compound  space group  theory  result  experimental value
Cd₃Cs₂OS₃  #5  r2SCANh  calculated least direct gap 2.84 eV; density 4.68 g/cm³; energy above competing phases 63 meV/atom  -
Ga₄O₉Sb₂  #55  HSE  calculated least direct gap 4.14 eV; calculated band gap with spin-orbit coupling 4.08 eV; density 5.74 g/cm³; energy above competing phases 0 meV/atom  -
LiAl2TaW2N6  Cmc21  r²SCAN  calculated least direct gap 0.90 eV  -
Cu₃NaO₆Zr₂  #12  HSE  calculated least direct gap 3.77 eV; calculated band gap with spin-orbit coupling 3.63 eV  -
HgSi2O4  Imma  HSE  calculated least direct gap 3.56 eV; calculated band gap with spin-orbit coupling 3.28 eV; density 4.65 g/cm³; energy above competing phases 55 meV/atom  -
Ba8O7(O2)  R-3m  r²SCAN  calculated least direct gap 2.69 eV  -
ordered Mg₀.₅Cd₀.₅GeN₂  #7  HSE06+D3  calculated least direct gap 3.13 eV; density 5.80 g/cm³  -
LiAgF4  P21/c  HSE  calculated least direct gap 3.38 eV; calculated band gap with spin-orbit coupling 3.17 eV  -
Ni₃O₈V₂  #212  r2SCAN+U  calculated least direct gap 2.73 eV  Ni3O8V2 (Kagome staircase, Cmce): band gap = 2.29 eV (single crystal, 300 K, optical absorption)
AgAlCr₄Te₈  #216  GGA-PBEsol  calculated least direct gap 0.11 eV  -
AlB₂BiO₆  #148  r2SCANh  calculated least direct gap 5.74 eV; density 5.81 g/cm³; energy above competing phases 8 meV/atom  -
Cs₂S₃Sn  #63  HSE  calculated least direct gap 2.18 eV; calculated band gap with spin-orbit coupling 2.17 eV  -
Cu₂RuSe₄Si  #121  HSE  calculated least direct gap 1.11 eV; density 5.43 g/cm³; energy above competing phases 246 meV/atom  -
La₂NNaS₂  #164  HSE  calculated least direct gap 2.29 eV  -
CsF₆NaOTe  #36  HSE  calculated least direct gap 4.68 eV; calculated band gap with spin-orbit coupling 4.68 eV  -
O₆SrTa₂  #83  HSE  calculated least direct gap 4.23 eV  O6SrTa2 (orthorhombic, Pnma): band gap = 4.4 eV